Simulation summary

| formula | space group | system | theory | remark | result | measured |
|---|---|---|---|---|---|---|
| WC-type MoN | - | ε_[1-100] = +2%, uniaxial | PET-MAD-S 1.6 (machine-learned potential) | without LO-TO splitting | top optical phonon 404 cm-1 | - |
| Cs<sub>4</sub>NiAs<sub>2</sub>Cl<sub>12</sub> | R-3m | - | LDA | - | net moment 0.11 μB/atom | - |
| beta-FeB | - | ε<sub>biax</sub> = +2% in the (001) plane | GGA-PBEsol | - | density of states within about 0.2 eV of the Fermi level 0.817 states/eV per atom; spin polarisation near the Fermi level -70.76 %; largest spin moment on one atom 1.255 μB | unstrained FeB (Pnma): ordered moment = 1.1 μB (for Fe, 4 K, magnetisation) |
| TiReS4 | - | sheet | GGA-PBEsol | - | density of states within about 0.2 eV of the Fermi level 0.325 states/eV per atom | - |
| Nb<sub>2</sub>TaCN<sub>2</sub> | I4mm | - | GGA-PBEsol | - | volume 10.7 Å³/atom | - |
| Ag<sub>2</sub>PbO<sub>2</sub> | C2/c | ε_[100] = -2%, uniaxial | GGA-PBE | - | volume 18.6 Å³/atom | unstrained Ag2PbO2 (C2/c): volume = 17.34 Å³/atom (diffraction) |
| InGe<sub>2</sub>TaTe<sub>8</sub> | Cm | ε_[010] = -0.75%, uniaxial | PBE+D3(BJ) | - | volume 28.1 Å³/atom | - |
| ordered SnS<sub>1.25</sub>Se<sub>0.75</sub> | P3m1 | ε<sub>biax</sub> = -1.5% in the (0001) plane | MACE-MPA-0+D3(BJ) (machine-learned potential) | - | volume 23.2 Å³/atom | - |
| ordered Mg<sub>0.25</sub>Cd<sub>0.25</sub>Zn<sub>0.5</sub>S | Pm | - | PBE+SOC | - | energy of formation -0.93 eV/atom | - |
| α-W<sub>2</sub>C | P-3m1 | ε<sub>biax</sub> = +1.6% in the (0001) plane | optB88-vdW | - | volume 12.9 Å³/atom | - |
| ordered CsAl<sub>0.5</sub>Ga<sub>0.5</sub>S<sub>2</sub> | C2 | ε<sub>biax</sub> = +1.2% in the (001) plane | GGA-PBEsol | - | mean electron mass 0.36 m_e | - |
| NaInSTe | Pmm2 | - | GGA-PBE | - | energy of formation -0.52 eV/atom | - |